DFT results

| Formula | Space group | System | Method | Remark | Volume [Å³/atom] | experiment |
|---|---|---|---|---|---|---|
| NaAlSe₂ | I4/mcm | - | WC | - | 22.7 | NaAlSe2 (C2/c): volume 24.88 Å³/atom (diffraction) |
| Hf₂ZrTi₃N₆ | C2/m | at 3 GPa | r2SCAN+rVV10 | - | 10.5 | - |
| BeZnS₂ | Pmc2₁ | - | vdW-DF3-opt1 | - | 16.6 | - |
| PNbO₄ | Cmcm | - | SevenNet-l3i5 (machine-learned potential) | doubtful: it relaxed to a cell whose proportions differ from the given one's by over 8% | 18.9 | - |
| CaPdAuZn | R3m | - | PET-MAD-S 1.6 (machine-learned potential) | - | 20.4 | - |
| AgAlTe₂ | I4̄2d | [110] axis strained uniaxially by +0.8% | PBEsol | - | 29.9 | unstrained AgAlTe2 (I-42d): volume 29.31 Å³/atom (diffraction) |
| PbSi₅ | C2/m | (001) biaxial strain, ε = +2.4% | PBEsol | - | 23.5 | - |
| WTiSi3C5 | P3m1 | -0.8% uniaxial strain along [11-20] | HISS | - | 11.2 | - |
| ordered RbAl₀.₇₅Ga₀.₂₅Si₀.₅Ge₀.₅ | Imm2 | - | r2SCAN | doubtful: two programs disagree under PBEsol | 30.5 | - |
| MgGeSe₃ | R3̄ | - | r2SCAN | - | 22.5 | - |
| CuAuCdSnTe₄ | I4̄ | - | LDA | - | 29.7 | - |
| NbVWSi₆ | Fmm2 | - | PET-MAD-S 1.6 (machine-learned potential) | - | 13.4 | - |